First-principles data

monoclinic Li2In2SiS6 (space group Cc), using the r²SCAN-relaxed structure by DD-RSH-CAM with spin-orbit coupling -> calculated bandgap 4.03 eV; vs expt.: band gap 3.61 eV (powder)
C11b Hf2Cu by DFT-r2SCAN -> cohesive energy E_coh 5.74 eV per atom
tetragonal NaInTe2 (space group I4/mcm) by DFT-r2SCAN -> formation enthalpy -0.74 eV per atom
inverse spinel NiFe2O4 (space group Imma) by DFT-PBE (remark: without LO-TO splitting) -> highest Γ-point phonon frequency 597 cm^-1; vs expt.: NiFe2O4 (spinel, Fd-3m): highest zone-centre phonon 700 cm⁻¹ (powder, Raman)